GGA-PBEsol predicts that 2H-BaNiO3 (space group P63/mmc) (-3% uniaxial strain along [0001]) has a computed direct band gap of 1.131 eV.
GW (G0W0 from LDA) predicts that B1 AlN ((110) in-plane biaxial strain of -3%) has a computed direct band gap of 7.865 eV. As measured, AlN (F-43m) has a smallest direct gap of 5.93 eV (film, spectroscopic ellipsometry).
evGW@r2SCAN predicts that VF5 (space group P4/n) (at 1.5 GPa) has a computed direct band gap of 9.537 eV.
PBE0-1/3+SOC gives Mg2SeTe (space group I-42d) (+2.4% biaxial strain in the (001) plane, other dimensions held) a computed direct band gap of 3.956 eV.
HSE gives K2CdSnS4 (space group I-42m) (at 6 GPa) a computed direct band gap of 3.451 eV.
r²SCAN predicts that Mg2ZnAs2 (space group P3m1) has a computed direct band gap of 1.207 eV.
M05 predicts that KMgP (space group P4/nmm) has a computed direct band gap of 3.493 eV.
HSE predicts that Pb3Sn3SeS5 (space group Cm) (-0.75% biaxial strain in the (100) plane) has a computed direct band gap of 1.274 eV, a strain energy per atom of 0.496 meV/atom and a half-trace of the in-plane stress tensor (compression negative) of -0.404 GPa.
HISS gives Cs2LaBiTe4 (space group P2/m) a computed direct band gap of 2.424 eV.
HSE predicts that Cd2Sn2P3Sb (space group C2) ((010) in-plane biaxial strain of +4.5%) has a computed direct band gap of 0.370 eV.
HSE predicts that MgCd3S3Se (space group P3m1) (-2.4% biaxial strain in the (0001) plane) has a computed direct band gap of 1.917 eV.
HSE predicts that In3Ga3AlAs7 (space group R3m) (cell parameters taken from In3Ga3AlP7) has a computed direct band gap of 1.340 eV.